Computed values

Compound & Symmetry & System & lab value & Method & Remark & Result \\
\hline
Ge$_4$SSe$_3$ & Pm & - & GeS0.25Se0.75 (alloy, Pnma): band gap = 1.27 eV (nanostructure, diffuse reflectance) & HSE06@PBE & - & calculated electronic band gap 1.49 eV \\
ZnPd$_3$(0001) surface & P6$_3$/mmc & film 9.0 angstroms in thickness & - & PW91 & - & mean density of states in a window of roughly ±0.2 eV centred on E$_F$ 1.045 states/eV per atom \\
fluorite CdF$_2$(111) surface & Fm-3m & film 19.0 angstroms in thickness & bulk CdF2 (cubic fluorite, Fm-3m): band gap = 8.0 eV & revPBE+D3(BJ) & - & calculated electronic band gap 3.12 eV \\
4H-ZnSe(10-10) surface & - & film 10.4 angstroms in thickness & ZnSe (phase not stated): ionisation energy = 6.82 eV (photothreshold) & r2SCAN meta-GGA & - & ionization energy 5.82 eV \\
GaTe & R3m & free-standing 2D crystal, 2-layer stack & - & PBE+D3(BJ) & doubtful & E$_{vac}$ − E$_{CBM}$ 4.00 eV \\
polar orthorhombic ZrO$_2$(100) surface & - & film 7.9 angstroms in thickness & ZrO2 (phase not stated): electron affinity = 2.07 eV & GGA-PBEsol & - & E$_{vac}$ − E$_{CBM}$ 3.74 eV \\
SiGe(001) surface & C2/m & d$_{slab}$ = 13.4 Å, hydrogen termination & - & HSE06@PBE & - & E$_{vac}$ − E$_{CBM}$ 3.44 eV \\
AgNaK$_4$Cl$_6$ & Cmmm & - & - & HSE06@PBE & - & calculated electronic band gap 4.28 eV \\
4H-SiC & - & Sb dopant on a Si site (site 1 of 2), site fraction 1/16 & undoped SiC (4H, P63mc): band gap = 3.26 eV (indirect) & GGA-PBE & - & calculated max. energy gap near E$_F$ 2.141 eV; calculated electronic gap between occupied and empty levels 0.000 eV \\
Si$_4$CGe$_3$ & R3m & In dopant on a Si site (next to 4 Ge), 6.25% In doping & - & GGA-PBEsol & - & mean density of states in a window of roughly ±0.4 eV centred on E$_F$ 0.137 states/eV per atom \\
NiMo(001) surface & P4/nmm & film 10.9 angstroms in thickness & - & GGA-PBEsol & doubtful: it includes the strain energy of another functional's geometry & E$_{surf}$ 3.93 J/m² \\
AlIn$_4$P$_5$(100) surface & Imm2 & film 8.3 angstroms in thickness & - & PBE+D3 & - & E$_{vac}$ − E$_{CBM}$ 3.81 eV \\
zinc-blende GaSb(110) surface & - & film 11.0 angstroms in thickness & - & GGA-PBE & - & mean nearest-neighbour (NN) spacing 2.678 Å; slab thickness d between the centres of the outermost atoms 9.314 Å; shortest interatomic distance 2.659 Å \\
beta-Si$_3$N$_4$(0001) surface & P6$_3$/m & film 5.9 angstroms in thickness & Si3N4 (amorphous): electron affinity = 2 eV & HSE06@PBE & - & E$_{vac}$ − E$_{CBM}$ 3.41 eV \\
InAlSnGeO$_6$ & R3 & - & - & SevenNet-0 (machine-learned potential) & - & volume 12.0 Å3/atom \\
Ga$_6$As$_3$PN$_2$ & P1 & - & - & GGA-PBEsol & - & hole effective mass m$_h$* harmonically averaged over directions 0.449 m_0; mixing energy relative to Ga$_3$P$_2$N and Ga$_3$As$_2$N in the Cmc21 structure 2.842 meV per atom \\
Ni$_2$Pd & P-3m1 & neutral Pd vacancy, Ni-rich environment, 27 atoms per supercell & - & SevenNet-0 (machine-learned potential) & - & E$_f$ 1.08 eV \\
4H-Ge(0001) surface & - & d$_{slab}$ = 13.4 Å, hydrogen termination & - & RPBE & - & calculated electronic band gap 0.36 eV \\
Ti2HfCN2 & I4/mmm & - & - & GGA-PBEsol & - & K$_0$ 275 GPa \\
AlScY$_2$N$_4$ & R3m & - & - & HSE06 hybrid DFT & - & calculated electronic band gap 1.25 eV \\
Zn$_4$SSe$_2$Te & P3m1 & neutral Te vacancy, 32-atom cell, μ$_i$ = μ$_i$(pure element) & - & GGA-PBE & - & E$_f$ 2.45 eV \\
LaSO(110) surface & Cmce & film 8.1 angstroms in thickness & - & PBE0@PBE & - & calculated E$_g$ (direct) 3.875 eV \\
AlGa$_3$As$_3$Sb(11-20) surface & P3m1 & film 4.1 angstroms in thickness & - & PET-OMAD-S (machine-learned potential) & - & E$_{surf}$ 0.52 J/m² \\
Au & Fm-3m & (001) surface, 4.1 Å film & - & revPBE & - & mean density of states in a window of roughly ±0.2 eV centred on E$_F$ 0.368 states/eV per atom \\
Ta$_6$CN$_2$ & P312 & neutral N vacancy (site 1 of 2), supercell of 27 atoms & - & GGA-PBEsol & - & average nearest-neighbor outward relaxation at the defect site 0.008 Å; max. displacement of host atoms 0.028 Å \\
ZrOSe & P213 & (001) surface, 8.7 Å film & - & GGA-PBE & - & E$_{vac}$ − E$_{CBM}$ 3.15 eV \\
W$_4$As$_4$IBr$_3$ & Pm & - & - & rev-vdW-DF2 & - & calculated electronic band gap 0.00 eV \\
W$_3$Nb$_2$S$_5$Se$_5$ & Cm & free-standing 2D crystal, 1 monolayer & - & PBE+D3(BJ) & - & ΔE$_f$ -0.75 eV atom⁻¹ \\
Ga$_3$Li & Pm-3m & - & - & r2SCAN meta-GGA & - & mean density of states in a window of roughly ±0.4 eV centred on E$_F$ 0.283 states/eV per atom \\
HgCdS$_2$ & Cm & - & - & GGA-PBEsol & - & calculated max. energy gap near E$_F$ 0.234 eV; calculated electronic gap between occupied and empty levels 0.234 eV \\
ScGeSbTe$_4$ & R3m & Hg dopant on a Sb site, site fraction 1/4 & - & rVV10 & - & mean density of states in a window of roughly ±0.4 eV centred on E$_F$ 0.173 states/eV per atom \\
IrO2 & P42/mnm & (100) surface, 11.3 Å film & - & r2SCAN+rVV10 & - & workfunction 6.17 eV \\